Calculated properties

According to PBE+D3, PrAlO3 (R-3c) has an elastic constant C33 of 401 GPa, an elastic constant C44 of 121 GPa and an elastic constant C66 of 109 GPa.
At the DFT-LDA level, Tl2Ba2CaCu2O8 (I4/mmm) shows a longitudinal speed of sound of 4.80 km/s, a transverse speed of sound of 2.61 km/s and a Debye temperature of 359 K. In experiments on it, the Debye temperature is 260 K (calorimetric).
At the r2SCAN0 level, α-tungsten carbide shows an isotropic shear modulus of 333 GPa, an isotropic Young's modulus of 797 GPa, an isotropic Poisson's ratio of 0.197, an elastic constant C11 of 812 GPa, an elastic constant C12 of 260 GPa and an elastic constant C13 of 178 GPa. When WC (P-6m2) is measured, the shear modulus is 304 GPa (polycrystal, ultrasonic velocities to 14 GPa), the Young's modulus is 696 GPa (simple hexagonal), the Poisson's ratio is 0.22 (298 K), the C11 is 720 GPa (single crystal, ultrasonic pulse-echo), the C12 is 254 GPa (single crystal, ultrasonic pulse-echo) and the C13 is 267 GPa (single crystal).
At the r2SCAN meta-GGA level, potassium triniobate (Cmcm, orthorhombic) shows a highest phonon at Γ with LO-TO splitting of 1002 cm⁻¹.
According to PBE0, rock-salt MgS (Fm-3m) (remark: of the electrons alone, at long wavelengths) has a refractive index of 2.21 and a birefringence of 0.000. In experiments on it, the refractive index is 2.27 (halite structure, at 589 nm).
According to BEEF-vdW, EuB6 (Pm-3m) has a spin moment of Eu of 6.74 μB.
According to DFT-LDA, Cs2HgSe2 (Pbam, orthorhombic) has a formation energy of -0.88 eV/atom.
At the LAK level, Ba2HgS5 (Pnma, orthorhombic) shows a lattice constant a of 12.359 Å, a lattice constant b of 8.826 Å and a lattice constant c of 8.538 Å. In experiments on Ba2HgS5 (Pnma), a = 12.19, b = 8.677, c = 8.371 Å (293 K, diffraction, on the paper's own axes).
According to vdW-DF3-opt2, Cr5B3 (I4/mcm) has a volume of 9.1 Å³/atom. In experiments on it, the volume is 9.91 Å³/atom (diffraction).
According to LAK, Ba5In4Te4S7 (Imm2, orthorhombic) has a formation energy of -1.57 eV/atom.
At the G0W0@HSE06 level, orthorhombic ZnSiN2 (Pna21) (on the r2SCAN structure) shows a calculated band gap of 5.56 eV.
At the r2SCAN+rVV10 level, zinc-blende mercuric selenide (remark: without LO-TO splitting) shows a highest zone-center phonon frequency of 121 cm-1. In the lab, HgSe (F-43m) shows a highest zone-centre phonon of 133 cm⁻¹ (90 K, Raman scattering).
According to revPBE, Ba3NiTa2O9 (P-3m1) has an electronic permittivity of 5.30.
According to DFT (PBE), cubic Y2O3 (Ia-3) has a formation energy of -3.58 eV/atom. In experiments on it, the formation enthalpy is -455.4 kcal/mol (cubic, 298 K).
According to revPBE, Cs4Ge(P2Se6)2 (Pca21, orthorhombic) (remark: it relaxed far from the starting structure) has a volume of 41.6 Å³/atom. In the lab, it shows a volume of 32.01 Å³/atom (293 K, diffraction).
According to OFR2, hcp Ho (P63/mmc) has a bulk modulus of 45 GPa. Measurements on it find a bulk modulus of 39.6 GPa.